Simulation summary

formula & symmetry & system & functional & remark & result & experiment \\
\hline
rhombohedral Y6MoO12 & R-3 & S-for-O substitution (next to 4 Y), substitution level 1/36 & r2SCAN+D3(BJ)-ATM & doubtful: it includes the strain energy of another functional's geometry & substitutional energy 4.62 eV & - \\
tetragonal VPt8 & I4/mmm & - & PBEsol & - & formation energy per atom -0.29 eV atom⁻¹ & - \\
triclinic Sr2CrN3 & P-1 & - & r2SCAN & - & mean atomic volume 15.6 Å³/atom & volume 15.60 Å³/atom (173 K, diffraction) \\
(100)-oriented tetragonal Ag2CuSnSe4 surface & I-4 & thickness t = 5.9 Å & r2SCAN & - & work function φ 5.20 eV & - \\
K2UF6 & P-62m & - & SevenNet-0 (machine-learned potential) & - & formation energy per atom -3.31 eV atom⁻¹ & - \\
trigonal KBaVF6 & P3m1 & - & HISS & - & computed HOMO-LUMO energy gap ΔEHL 5.223 eV; largest single-site spin moment (m_max) 1.659 μ_B & - \\
ScNiSn & P-62m & (10-10) surface, 18.5 Å film & BEEF-vdW & - & work function φ 3.87 eV & - \\
trigonal Ti3Co2Ga3 & P31m & neutral vacancy on the Co sublattice, supercell of 24 atoms & r2SCAN & - & N(E) within ~0.4 eV of EF 0.580 states/eV per atom & - \\
tetragonal FeAlSi & I4mm & Zn-for-Al substitution, substitution level 1/9 & r2SCAN & - & N(E) within ~0.4 eV of EF 0.138 states/eV per atom; DOS spin polarization near EF 96.88 %; M_tot per cell 8 μ_B; largest single-site spin moment (m_max) 1.147 μ_B & - \\
monoclinic Cs2BaCd2Se4 & C2/m & S-for-Se substitution (3-fold site), substitution level 1/12 & DSH & - & computed largest eigenvalue gap in the neighborhood of the Fermi level 3.110 eV; computed HOMO-LUMO energy gap ΔEHL 3.110 eV & - \\
monoclinic Sc6InGaAl4N12 & Cm & - & LDA & doubtful: it includes the strain energy of another functional's geometry & formation energy per atom -1.57 eV atom⁻¹ & - \\
tetragonal La2Ir4CuGa3 & P-4m2 & neutral antisite La on the Ga sublattice (4-fold site), 30-atom supercell, referenced to the pure elements & r2SCAN & - & formation enthalpy 0.65 eV & - \\
tetragonal CuO (cupric oxide) & P42/mmc & F-for-O substitution, 25% F substitution & LDA & - & N(E) within ~0.4 eV of EF 0.668 states/eV per atom & - \\
hexagonal MgZnSSe & P63mc & - & PBEsol & - & mean atomic volume 22.5 Å³/atom & - \\
(110)-oriented tetragonal ZnSnBi2 surface & I-42d & thickness t = 4.6 Å & HSE12s & - & computed band-gap energy 0.69 eV & - \\
monoclinic CsZnI3 & C2/m & - & MACE-MPA-0 (machine-learned potential) & - & minimum optical phonon frequency ω_min at the Γ point (imaginary modes negative) 14.44 cm⁻¹ & - \\
TlMnAsI6 & P312 & - & PBEsol & - & K0 17 GPa & - \\
orthorhombic MgAu6Zn5 & Immm & - & PBEsol & - & mean atomic volume 15.6 Å³/atom & - \\
tetragonal Mg4RhCu3 & P4/mmm & - & r2SCAN & - & N(E) within ~0.4 eV of EF 0.380 states/eV per atom & - \\
Sr5Ga2 & C2/c & - & SCAN+rVV10 & doubtful: it includes the strain energy of another functional's geometry & formation energy per atom -0.25 eV atom⁻¹ & - \\
6R-tantalum diselenide & - & As-for-Se substitution (site 1 of 4), substitution level 1/16 & r2SCAN+D3(BJ) & - & substitutional energy 1.12 eV & - \\
tetragonal ScZr4TiSi4 & P4/m & Ni-for-Si substitution, substitution level 1/16 & PET-OMat-S (machine-learned potential) & - & substitutional energy 1.54 eV & - \\
orthorhombic Ga4PAs2Sb & Amm2 & neutral vacancy on the Sb sublattice, 32-atom supercell, referenced to the pure elements & AM05 & doubtful: it includes the strain energy of another functional's geometry & formation enthalpy 1.98 eV & - \\
(100)-oriented tetragonal UAsS surface & P4/nmm & thickness t = 9.5 Å & LDA & - & work function φ 3.94 eV & - \\